Computed values

PBEsol run on triclinic Pb7S3Se3Te [P1], neutral Te-on-Se antisite defect (Te_Se) (site 3 of 3), periodic cell with 28 atoms finished: computed width of the largest electronic gap close to E_F = 0.244 eV, computed energy gap between occupied and unoccupied states = 0.244 eV
B1WC run on α-AgGaO2 [R-3m], Ga-site Al (Al_Ga), 1/13 substitution finished: computed width of the largest electronic gap close to E_F = 1.983 eV, computed energy gap between occupied and unoccupied states = 1.983 eV; vs measured: undoped AgGaO2 (3-layer polytype, R-3m): band gap 2.5 eV (powder, diffuse reflectance)